First-principles data

Task: estimate the LDA result for Ni₆FeMn (P4/mmm, No. 123) (-1.2% equibiaxial strain in (001)).
Answer: magnetic moment 1.13 μB/atom

Q: What does PBE give for CoRhFe₂ (Cmcm, No. 63) (-1.5% equibiaxial strain in (001))?
A: The volume is 12.3 Å³/atom.

Q: What does LAK give for Y₂LuLaO₆ (Pm, No. 6) (-3% [010] uniaxial strain)?
A: The theoretical band gap is 4.44 eV.

Task: estimate the rigid-ion Morse (force field) result for TiZrCa₂O₆ (P4/mmm, No. 123).
Answer: bulk modulus 180 GPa

Task: estimate the r2SCAN result for Nb₃Hf₅C₈ (P4mm, No. 99) (remark: doubtful: it includes the strain energy of another functional's geometry).
Answer: formation energy -0.97 eV/atom

In experiments on MnS (F-43m) at ambient pressure, the volume is 21.95 Å³/atom (diffraction).
Q: What does PBEsol give for MnS (manganese(II) sulfide) (F4̄3m, No. 216) (under 2 GPa pressure)?
A: The volume is 19.0 Å³/atom.

Q: What does rev-vdW-DF2 give for PtSnS₄ (P2/m, No. 10) (constrained to the TiPtS₄ lattice) (remark: doubtful)?
A: The electron effective mass is 0.70 m_e.

Task: estimate the PBE result for TiTaAlC (P-3m1) (P-3m1 order with 17% unlike pairs) (remark: doubtful: it includes the strain energy of another functional's geometry).
Answer: energy relative to the P-3m1 order with 0% unlike pairs -13.93 meV/atom

Task: estimate the PET-MAD-S 1.6 (machine-learned potential) result for Sc₃LuLa₄O₁₂ (P1̄, No. 2) (+1% [001] uniaxial strain).
Answer: energy relative to the unstrained cell 0.713 meV/atom and uniaxial stress, positive in tension 1.722 GPa

Task: estimate the PBEsol+D4 result for Ga₂InAs₃ (P3m1, No. 156) (+0.8% equibiaxial strain in (101̄0)).
Answer: volume 24.2 Å³/atom

Q: What does PBE give for alpha-CsCl (Pm-3m) (+1.5% biaxial strain in the (001) plane, other dimensions held)?
A: The energy relative to the unstrained cell is 1.535 meV/atom and the mean in-plane stress, positive in tension is 0.534 GPa.

Task: estimate the MACE-MPA-0 (machine-learned potential) result for ScSi2NbO8 (I-4m2).
Answer: volume 10.8 Å³/atom